First-principles data

crystal	space group	case	functional	remark	result	expt.
monoclinic Ir2Rh3(010) slab	P2_1/m	film thickness 5.7 Å	HSE06	-	vacuum work function 5.1 eV	-
LiSc2NbO6	R3	Mo substituting for Nb, 1 in 4	r2SCAN	-	M_tot per cell 1 μB	-
MAX-phase Ta2GaC	-	O_{C} center, substitution level 1/8	MS-B86bl	-	density of electronic states g(E) within roughly 0.4 eV on either side of the Fermi level 0.373 states/eV per atom	-
tetragonal zinc bromide (ZnBr2)	P4_2/nmc	Cu_{Zn} center, substitution level 1/8	r2SCAN+D4	-	M_tot per cell 1 μB; maximum atom-resolved spin moment 0.461 μB	-
Ir2Rh	P4/mmm	neutral Rh vacancy, 54-atom cell	HSE06	-	density of electronic states g(E) within roughly 0.4 eV on either side of the Fermi level 0.818 states/eV per atom	-
Fe2CoB2	P4/mbm	-	HSE06	doubtful: it includes the strain energy of another functional's geometry	formation energy per atom -0.2 eV atom⁻¹	-
HfTi2Te6	P-31c	-	MS-B86bl	-	density of electronic states g(E) within roughly 0.4 eV on either side of the Fermi level 0.439 states/eV per atom	-
hexagonal hafnium monoxide (HfO)	P-62m	-	SOGGA11	-	volume 12 Å^3/atom	-
TaMoN2	P-6m2	(11-20) surface, 7.2 Å film	r2SCAN	-	average distance from each atom to its closest neighbor 2.115 Å; geometric slab thickness excluding atomic radii 5.605 Å; smallest interatomic separation 2.056 Å	-
BaRuO3	Imma	-	PBEsol	-	volume 13 Å^3/atom	BaRuO3 (R-3m): volume = 13.78 Å³/atom (diffraction)
tetragonal PdAuAl4(101) slab	P4/mmm	film thickness 13.7 Å	LDA	-	density of electronic states g(E) within roughly 0.2 eV on either side of the Fermi level 0.429 states/eV per atom	-
tetragonal ZnSiSb2(110) slab	I-42d	film thickness 8.5 Å	r2SCAN+D4	-	conduction band minimum below the vacuum level 4.6 eV	-
monoclinic Li2ZnSiSe2Te2	C2	-	PBEsol	-	a-axis lattice constant 13.35 Å; b 5.735 Å; length of lattice vector c 5.660 Å; ρ 4.346 g/cm3; average distance from each atom to its closest neighbor 2.426 Å; cell angle beta (conventional cell) 113.4 °	-
rhombohedral HfW2C2	R-3m	Si_{C} center, substitution level 1/14	r2SCAN	-	energy of substitution 2.8 eV	-
Pd4Au3Sn2	C2/m	(010) surface, 4.1 Å film	r2SCAN+D3(BJ)	doubtful	density of electronic states g(E) within roughly 0.2 eV on either side of the Fermi level 0.430 states/eV per atom	-
tetragonal BaBe2N2(101) slab	I4/mcm	film thickness 7.0 Å	r2SCAN+rVV10	-	ionization energy 3.4 eV	-
hcp titanium	-	Au_{Ti} center, substitution level 1/36	PBEsol	-	energy of substitution -0.9 eV	-
Zr2TaSnSe8	-	neutral Ta_{Zr} center (site 1 of 2) in a sheet, 36-atom supercell, elemental reference states	r2SCAN	-	ΔEf 1.9 eV	-
monoclinic PdV2Te6	C2/m	-	r2SCAN+D3(BJ)	-	volume 26 Å^3/atom	-
NaAlP2Se6	-	As_{P} center in a sheet, x_As = 25%	MS0	-	conduction band minimum below the vacuum level 3.9 eV	-
ZnPS3	P-1	sheet, 1 layer	LDA	-	ionization energy 6.4 eV	-
tetragonal TaNb2W3(110) slab	P4/mmm	film thickness 9.1 Å	optPBE-vdW	-	vacuum work function 4.8 eV	-
monoclinic Si8C5Ge3	Cm	-	BEEF-vdW	-	density of electronic states g(E) within roughly 0.4 eV on either side of the Fermi level 0.118 states/eV per atom	-
tetragonal BeHgGeSe4	I-4	Sb_{Ge} center, substitution level 1/5	BLYP	doubtful: the moment doesn't fit the electron count, so bands are partly filled on this k-mesh	M_tot per cell 0.633 μB; maximum atom-resolved spin moment 0.078 μB	-
monoclinic strontium tellurate (SrTeO4)	C2/c	(001) facet, film thickness 6.2 Å	r2SCAN	-	conduction band minimum below the vacuum level 4.7 eV	-
A15 Nb3Te	-	Mg_{Nb} center, substitution level 1/24	SevenNet-l3i5 (machine-learned potential)	-	energy of substitution 0.8 eV	-
rhombohedral LaFe(11-20) slab	R-3m	film thickness 7.9 Å	WC	-	magnetic moment per atom 0.5 Bohr magnetons per atom	-
monoclinic ZrSnSe4	P2/c	two-dimensional structure, 2 monolayers	LDA	-	ionization energy 6.2 eV	-
hexagonal Hf6RuIn2	P-62m	neutral Ru_{Hf} center (14-fold site), periodic cell with 27 atoms	r2SCAN	-	average nearest-neighbor outward relaxation at the defect site -0.114 Å; maximum host-atom displacement 0.382 Å	-
MgCd2ZnO4	C2/m	(010) surface, 4.7 Å film	MACE-MPA-0 (machine-learned potential)	-	γ_surf 1.3 J/m2	-
cubic Rb2ReBr6	Fm-3m	neutral Vac_{Br} center, periodic cell with 36 atoms	PBEsol	not the ground state; doubtful: the moment doesn't fit the electron count, so bands are partly filled on this k-mesh	M_tot per cell 12.2 μB; maximum atom-resolved spin moment 2.327 μB	-
indium antimonide-IV	Cmcm	Y_{In} center (site 1 of 2), substitution level 1/12	PBEsol	-	energy of substitution -1.8 eV	-